Formula & Space group & Case & measured & Method & Remark & Result \\
\hline
Cl6 Cs2 Cu1 Ga1 & P-3m1, #164 & - & - & LDA & - & mean electron effective mass 0.74 m_e \\
Cs2CaH2Cl2 & P4/mmm & on the lattice of Rb2CaH2Cl2 & - & LDA & - & hole mass (harmonic mean over directions) 1.739 m_e \\
In2 Li4 Pb1 Sn1 & R-3m, #166 & - & - & PBEsol & - & density of states within about 0.2 eV of the Fermi level 0.342 states/eV per atom \\
Co1 Ir2 Ru1 Si4 & Pm, #6 & under 6 GPa pressure & - & r2SCAN & - & density of states within about 0.2 eV of the Fermi level 0.184 states/eV per atom; spin polarisation near the Fermi level -15.82 %; largest spin moment on one atom 0.596 μB \\
Ga1 Mn1 Pt1 & F-43m, #216 & at the lattice parameters of MnPtSb & unstrained Ga1 Mn1 Pt1 (C1_b half-Heusler, F-43m): saturation moment per atom = 1.06 μB & r2SCAN & - & net magnetic moment 1.46 μB/atom \\
La3 Nb1 O7 & Cmcm, #63 & -2.4% [100] uniaxial strain & - & PBEsol & doubtful & mean electron effective mass 1.38 m_e \\
Mg2 S3 Zn1 & P3m1, #156 & - & - & PBE & - & elastic constant C33 106.9 GPa; elastic constant C44 18.79 GPa; Poisson's ratio (Hill average) 0.331; longitudinal speed of sound in a polycrystal 5.846 km/s; transverse speed of sound in a polycrystal 2.941 km/s; elastic Debye temperature 350.0 K \\
Ag3 Sn2 Zn3 & Pmm2, #25 & shear strain of +3.38% between the [010] and [001] directions & - & PBE & - & density of states within about 0.2 eV of the Fermi level 0.326 states/eV per atom; energy relative to the unstrained cell -0.094 meV/atom; shear stress 0.041 GPa \\
Te2 W1 & - & sheet, uniaxial strain of +3% parallel to the shortest primitive vector & - & PBE & - & calculated smallest direct gap 0.954 eV \\
Ag2 Y1 & P6/mmm, #191 & - & - & PBEsol & doubtful & lowest optical phonon at the zone centre (negative if imaginary) 69.63 cm⁻¹ \\
ordered Mg₀.₇₅Cd₀.₂₅O & Pm-3m, #221 & -1% equibiaxial strain in (001) & - & PBEsol & - & density 4.934 g/cm³; mean distance to the nearest neighbour 2.176 Å; shortest distance from Cd to its first shell of neighbours 2.176 Å; longest distance from Cd to its first shell of neighbours 2.216 Å; strain normal to the (001) plane 0.814 % \\
Fe1 Pd3 & Pmmm, #47 & at the lattice parameters of FeCo₃ & unstrained Fe1 Pd3 (Pm-3m): ordered moment = 3 μB (for Fe, neutron diffraction) & WC & - & density of states within about 0.2 eV of the Fermi level 0.787 states/eV per atom; mean Fermi velocity 4.054 10⁵ m/s; spin polarisation near the Fermi level -1.13 %; largest spin moment on one atom 2.715 μB \\